{"formula": "monoclinic Al2In4NAs5", "sg": "Pm, No. 6", "xc": "DFT (LDA)", "remark": "doubtful: it includes the strain energy of another functional's geometry", "formation energy [eV per atom]": -0.25}
{"formula": "triclinic calcium lead gallium oxide (CaPb3Ga4O10)", "sg": "P1, No. 1", "xc": "MACE-MPA-0+D3(BJ) (machine-learned potential)", "volume [Å³ per atom]": 13.6}
{"formula": "RbSiH2", "sg": "C2", "case": "+2% biaxial strain in the (100) plane", "xc": "DFT (PBEsol)", "lowest optical phonon at the zone centre (negative if imaginary) [cm⁻¹]": 54.56, "mean electronic relative permittivity": 3.509, "long-wavelength refractive index (mean over directions)": 1.873}
{"formula": "rhombohedral palladium tin sulfide (PdSnS2)", "sg": "R-3m, No. 166", "xc": "PET-OMAD-S (machine-learned potential)", "lowest optical phonon at the zone centre (negative if imaginary) [cm⁻¹]": 99.47}
{"formula": "tetragonal intermetallic SrPb2Bi", "sg": "P4/mmm, No. 123", "case": "(110) in-plane biaxial strain of +0.8%", "xc": "PET-OMat-S (machine-learned potential)", "volume [Å³ per atom]": 33.0}
{"formula": "tetragonal radium gold indium oxide (Ra2AuInO4)", "sg": "P4/mmm, No. 123", "case": "(110) in-plane biaxial strain of -0.75%", "xc": "hybrid DFT (HSE06)", "calculated band gap [eV]": 2.79}
{"formula": "trigonal ordered W0.75Mo0.25STe", "sg": "P3m1, No. 156", "case": "(0001) in-plane biaxial strain of -3%", "xc": "rVV10", "remark": "without LO-TO splitting", "highest zone-center phonon [cm⁻¹]": 406}
{"formula": "KRbAl2Te4", "sg": "P2/m", "xc": "evGW0@r2SCAN", "calculated smallest direct gap [eV]": 3.461}
{"formula": "tetragonal SnHgCuLiS4", "sg": "I-4, No. 82", "xc": "DFT (PBEsol)", "volume [Å³ per atom]": 21.6}
{"formula": "monoclinic ordered AlP0.4As0.6", "sg": "Cm, No. 8", "xc": "DFT (PBEsol)", "hole mass (harmonic mean over directions) [m_e]": 0.310}
{"formula": "tetragonal Sr4SbBiO", "sg": "I4mm, No. 107", "xc": "DFT (PBEsol)", "lowest optical phonon at the zone centre (negative if imaginary) [cm⁻¹]": 57.46}
{"formula": "orthorhombic dicobalt carbide", "sg": "Pnnm, No. 58", "xc": "optB86b-vdW", "density of states within about 0.2 eV of the Fermi level [states/eV per atom]": 0.961}
{"formula": "monoclinic intermetallic GaSn2", "sg": "C2/m, No. 12", "xc": "DFT (r2SCAN)", "density of states within about 0.2 eV of the Fermi level [states/eV per atom]": 0.456, "mean Fermi velocity [10⁵ m/s]": 11.78, "Drude plasma energy (mean over directions) [eV]": 9.823, "resistivity times mean free path, ρλ (mean over directions) [10⁻¹⁶ Ω m²]": 7.324}
{"formula": "W3S8O", "sg": "Cmmm", "case": "at 8 GPa", "xc": "AM05", "calculated band gap [eV]": 0.00}
{"formula": "La2Ge2Se", "sg": "R-3m", "case": "at 8 GPa", "xc": "DFT (r2SCAN)", "density of states within about 0.2 eV of the Fermi level [states/eV per atom]": 0.316}
{"formula": "orthorhombic intermetallic CaAg3Ga2", "sg": "Cmmm, No. 65", "case": "(001) in-plane biaxial strain of -2%", "xc": "DFT (r2SCAN)", "longest distance from Ag to its first shell of neighbours [Å]": 3.353, "strain normal to the (001) plane [%]": 1.241}
{"formula": "hexagonal boron nitride", "case": "at 8 GPa", "lab value": "BN (hexagonal (layered), P63/mmc): smallest direct gap 6.42 eV (film, 300 K, photocurrent excitation spectroscopy)", "xc": "hybrid DFT (HSE06)", "calculated smallest direct gap [eV]": 5.724}
{"formula": "rhombohedral scandium tin antimonide (Sc2SnSb)", "sg": "R-3m, No. 166", "case": "in the unit cell of Sc2SnAs", "xc": "DFT (PBEsol)", "lowest optical phonon at the zone centre (negative if imaginary) [cm⁻¹]": 120.0}
{"formula": "MgAgAl", "sg": "Cmcm", "xc": "DFT (PBEsol)", "bulk modulus [GPa]": 72}
{"formula": "tetragonal MoCs2OF5", "sg": "I4mm, No. 107", "xc": "mBJ", "largest spin moment on one atom [μB]": 0.943}
{"formula": "monoclinic Ti4PAsBiSb", "sg": "P2/m, No. 10", "case": "(001) in-plane biaxial strain of +3%", "xc": "DFT (PBEsol)", "remark": "without LO-TO splitting", "highest zone-center phonon [cm⁻¹]": 432}
{"formula": "orthorhombic intermetallic MnCo2Al3", "sg": "Cmmm, No. 65", "xc": "PBEsol+SOC", "remark": "not the ground state", "density of states within about 0.4 eV of the Fermi level [states/eV per atom]": 0.858, "largest spin moment on one atom [μB]": 2.050, "largest orbital moment on one atom, in size [μB]": 0.056}
{"formula": "trigonal Pt2TaS3Se3", "sg": "P3m1, No. 156", "case": "uniaxial ε_[1-100] = -2.4%, ε_⊥ = 0", "xc": "HSE12s", "density of states within about 0.2 eV of the Fermi level [states/eV per atom]": 0.191}
{"formula": "orthorhombic ZnNiCoFeN", "sg": "Pmmm, No. 47", "xc": "PBEsol+SOC", "magnetic moment [μB per atom]": 0.64}